HoCuAs2 (P4/nmm) / DFT-r2SCAN / crystallographic density Dx 8.54 g/cm^3 / E_compound − E_competing phases -27 meV per atom / electronic DOS g(EF) 0.19 per eV per atom
Cu2Al6O5(BO3)4 (Cm) / r2SCAN+U / mean atomic volume 10.9 Å³/atom
Sr4Ir3C5 (C2/m) / r2SCAN, from the optical spectrum / free-carrier plasma energy 2.28 eV
DyV2Fe10 (Immm), (031) surface / DFT-r2SCAN / surface energy σ 2.27 J m⁻²
LiCd2InTe4 (I-42m) / r2SCAN+rVV10 / shear modulus of elasticity 13 GPa / modulus of elasticity in tension 34 GPa
MgPt8 (I4/mmm), (211) surface / DFT-r2SCAN / workfunction 5.01 eV
V2MoMnB4 (Pmm2) / DFT-r2SCAN / bulk modulus 268 GPa
Zn2TaN3 (Cmc2_1), temperature: 300, mass of: Zn, mass: 24.3 / Boltzmann equation in r2SCAN, with Zn's mass set to 24.3 / average lattice thermal conductivity at room temperature (BTE, r2SCAN) with the atomic mass of one element changed 25.79 W/m·K / maximum directional κL at room temperature from the r2SCAN phonon Boltzmann transport equation with one element's mass modified 27.58 W/m·K / r2SCAN BTE phonon thermal conductivity κph in the direction of poorest heat conduction at room temperature, with one element assigned a different mass 24.54 W/m·K / lattice thermal conductivity anisotropy κ_max/κ_min at room temperature with one element's mass changed (BTE, r2SCAN) 1.12 / direction-averaged κL at room temperature without isotope scattering (r2SCAN phonon BTE, modified atomic mass for one element) 25.97 W/m·K / mean fractional linewidth ⟨Γ/ω⟩ at room temperature from the phonon BTE (r2SCAN, one element assigned a different mass) 1.10 %
CsSm2CuSe4 (Cmcm) / r2SCAN+rVV10 / mean atomic volume 27.9 Å³/atom [experimental value: volume 27.88 Å³/atom (diffraction)]
ordered In0.25Al0.75Te (P6_3mc) / HSE06, on the structure from HSEsol / electronic contribution to the relative permittivity at the HSE06 level 7.15
BaCu3O4 (Cmmm) / Boltzmann equation in r2SCAN+U / wave-like tunneling fraction of the lattice thermal conductivity at room temperature from the Boltzmann transport equation with r2SCAN+U 6.48 % / average phonon linewidth-to-frequency ratio at room temperature from the Boltzmann transport equation with r2SCAN+U 2.63 %
Hf3RhO (Cmcm) / r2SCAN, quasi-harmonic to first order / thermal expansion coefficient along the c axis at room temperature calculated with r2SCAN 1.1 10⁻⁶/K
Cr5Se6S2 (P-3m1) / DFT-r2SCAN / shear modulus of elasticity 37 GPa / modulus of elasticity in tension 91 GPa
Mg4Ag3 (I4/mmm) / DFT-r2SCAN / mean atomic volume 18.5 Å³/atom
InSiS (R-3m) / DFT-r2SCAN / e-ph coupling parameter for 0.05 doped holes per atom using the r²SCAN functional 0.399 / logarithmic average phonon frequency ω_log at 0.05 holes per atom in r2SCAN 15.3 meV / anisotropic Tc at a doping of 0.05 holes per atom (r2SCAN) 0.6 K / r2SCAN superconducting transition temperature at a doping of 0.05 holes per atom 0.6 K
K4TeO5 (I4) / Boltzmann equation in r2SCAN / mean fractional phonon linewidth at room temperature from r²SCAN Boltzmann transport calculations 8.13 %
VTe2 (C2/m) / r2SCAN+rVV10 / mean atomic volume 25.9 Å³/atom [experimental value: volume 24.47 Å³/atom (diffraction)]
Mg2HgZnS4 (I-42m) / DFT-HSE06 / highest zone-centre vibrational wavenumber from HSE06, excluding the LO shift 345 cm^-1 / IR intensity of the strongest mode (HSE06) 814 km/mol per formula unit / summed intensity of all IR-active modes per unit volume with the HSE06 hybrid functional 15.45 km/mol per Å³ / strongest IR line intensity normalized to the sum of all IR intensities, calculated with HSE06 29 %
Cs4P2Se9 (C2/c) / DFT-HSE06 (remark: relaxed again to a volume 9% larger than its try's, with a line 95% as strong at 356 cm⁻¹) / ν (strongest IR line, HSE06) 480 cm^-1
BaSrInSbO6 (F-43m) / ensemble Monte Carlo (on r2SCAN's valleys corrected by HSE06) (remark: with imaginary phonons left out) / maximum of the electron velocity–field curve 2.40 10⁷ cm/s / electric field to reach 90% of the maximum electron drift velocity 280 kV/cm / electron drift mobility in the field direction from Monte Carlo simulation 130 cm²/(V s) / electric field at peak electron drift velocity 360 kV/cm / average energy per electron in an electric field of 300 kV/cm 0.397 eV / electron ⟨v⟩ over the first 50 nm travelled at F = 300 kV/cm 2.09 10⁷ cm/s
CaAg10Al2(011) slab (Immm) / DFT-r2SCAN / surface energy σ 0.92 J m⁻²
Pt2B (P63/mmc) / DFT-r2SCAN / root-mean-square Fermi speed ⟨v_F²⟩^(1/2) 5.37 10⁵ m/s / ωp (E ∥ a) 6.15 eV / plasma frequency ωp along b 6.15 eV / c-axis plasma energy ħω_p 5.59 eV
Cu3SeBr2 (Imm2) / r2SCAN with the coupling to phonons / linear specific heat coefficient at the r2SCAN level 9.36 mJ/(mol K²)
AgZn2InS4 (I-4), temperature: 300, grain: 20 / DFT-HSE06 / lattice part of the thermal conductivity parallel to c at room temperature (Boltzmann transport theory, HSE06 hybrid DFT) 4.95 W/m·K